{"formula": "tetragonal BaFBr", "sg": "P4/nmm", "case": "in the BaFCl lattice", "measured": "unstrained BaFBr (P4/nmm): band gap = 8.3 eV (excitation spectrum threshold)", "xc": "PBE0", "computed smallest direct gap [eV]": 6.581}
{"formula": "trigonal ordered Cd0.25Mg0.75O", "sg": "P3m1", "xc": "PBE", "computed smallest direct gap [eV]": 1.212}
{"formula": "monoclinic SnSi2O6", "sg": "C2", "case": "in the GeSi2O6 lattice", "xc": "HSE06@PBE", "computed smallest direct gap [eV]": 5.396}
{"formula": "elpasolite Cs2NaInF6", "xc": "PBE0@PBE", "computed smallest direct gap [eV]": 8.287}
{"formula": "monoclinic Mg2ZnO3", "sg": "C2/m", "case": "-3% (010) biaxial strain", "xc": "HSE06@PBE", "computed smallest direct gap [eV]": 5.186}
{"formula": "cubic antiperovskite Ba3NAs", "case": "uniaxial [111] strain of +0.5%", "xc": "PBE0", "computed smallest direct gap [eV]": 0.864}
{"formula": "Zr2GeSiO8", "sg": "I-4", "case": "+1% biaxial strain in the (100) plane", "xc": "PBE", "computed smallest direct gap [eV]": 4.099}
{"formula": "Pb3SnTi2O9", "sg": "Cmmm", "case": "at 3 GPa", "xc": "PBEsol", "computed smallest direct gap [eV]": 2.357}
{"formula": "BPO4", "sg": "P21", "case": "at 15 GPa", "xc": "PBEsol", "computed smallest direct gap [eV]": 7.341}
{"formula": "orthorhombic ordered Ge0.5Si0.5O2", "sg": "Cmmm", "xc": "HSE06", "computed smallest direct gap [eV]": 4.741}
{"formula": "forsterite (dimagnesium silicate)", "sg": "Pnma", "case": "3 GPa", "measured": "Mg2SiO4 (forsterite, olivine, Pnma) at ambient pressure: band gap = 8.8 eV (approximate)", "xc": "PBE", "computed smallest direct gap [eV]": 4.926}
{"formula": "CdZn3O4", "sg": "Amm2", "case": "-0.5% biaxial strain in the (001) plane", "measured": "CdZn3O4 (alloy, P63mc): band gap = 2.46 eV (film, near-band-edge luminescence)", "xc": "vdW-DF2", "computed smallest direct gap [eV]": 0.375}
{"formula": "orthorhombic Si2CN4", "sg": "Aea2", "case": "+2.4% (001) biaxial strain", "xc": "PBE0@PBE", "computed smallest direct gap [eV]": 6.508}
{"formula": "orthorhombic ordered Ge0.25Si0.75", "sg": "Cmcm", "case": "uniaxial [001] strain of +4.5%, laterally clamped", "xc": "WC", "computed smallest direct gap [eV]": 0.217}
{"formula": "wurtzite AlN", "sg": "P63mc", "measured": "band gap = 6.2 eV (2H, 300 K)", "xc": "AM05", "computed smallest direct gap [eV]": 4.053}
{"formula": "15R-carborundum", "case": "+1% (0001) biaxial strain", "measured": "unstrained SiC (3C, F-43m): smallest direct gap = 6.0 eV (298 K)", "xc": "GFN1-xTB (tight binding)", "computed smallest direct gap [eV]": 3.121}